First-principles data

Compound, Symmetry, Case, Method, Calculated band gap Eg [eV], measured
orthorhombic BaCu2S2, -, -, DD-r2SCANH with spin-orbit coupling, 2.1, band gap 2.3 eV (α)
LuBiO3, Pna21, -, DD-RSH-CAM with spin-orbit coupling, 4.5, -
Ca4Gd3At17, C2/m, -, r2SCAN, 2.1, -
Ba2ScAlTe5, Cmc21, -, r2SCAN+rVV10, 1.2, -
Ca2PbCl6, P-6, -, DD-RSH-CAM with spin-orbit coupling, 5.3, -
sodium iodate (NaIO3), R3m, -, HSE06, 3.2, -
Cs2Si2S5, I-42m, -, DD-RSH-CAM with spin-orbit coupling, 5.1, -
RbBePO4, F-43m, -, HSE06, 7.0, -
TiFe6Co3, P4/mmm, -, PBE, 0.0, -
Rb4BaU3O12, Fmm2, no spin, r2SCAN+rVV10, 2.2, -
NaLiAu2Ge2, Imm2, -, r2SCAN, 0.0, -
2H-niobium diselenide, -, -, HSE06, 0.0, "band gap 0 eV (2H, a metal, no gap)"
LiBaBi, P63/mmc, -, HSE06, 1.1, -
K2CuAs, Cmcm, -, r2SCAN, 1.4, -
K2S2O7, P1, -, HSE06, 7.2, -
NaMgSb, P63mc, -, HSE06, 1.3, -
Ba2PtTiSe6, P-3m1, -, HSE06, 0.8, -
GaAlTe2, Pna21, -, HSE06, 1.6, -
RbMoF4, C2, -, r2SCAN, 2.6, -
RbCo2F6, Imma, -, r2SCAN+U, 0.3, -
Rb2NbCl6, I4/mmm, -, r2SCAN+rVV10, 0.4, -
LiCl·6H2O, P-1, -, r2SCAN+D3, 5.7, -
MgGe(BO3)2, P-31c, -, HSE06, 6.0, -
Li5CuS3, Amm2, -, HSE06, 3.8, -
Föppl-structure lithium peroxide, -, -, GW (G0W0 from HSE06), 6.8, "optical gap 3.0 eV (powder, 295 K, UV/Vis diffuse reflectance)"
TlBO3, R-3c, -, r2SCANh, 2.1, -
CsNaGe2Cl6, Fm-3m, -, r2SCAN+rVV10, 0.7, -
La6NiZnSn, Immm, -, r2SCAN, 0.0, -
Mn2F5, C2/c, -, r2SCAN+rVV10, 0.5, -
K4HgO3, C2/m, -, DD-r2SCANH with spin-orbit coupling, 3.8, -
cubic cesium tin triiodide, Pm-3m, -, r2SCAN+rVV10, 0.3, -
Tl2AuNbO4, Amm2, -, HSE06, 2.4, -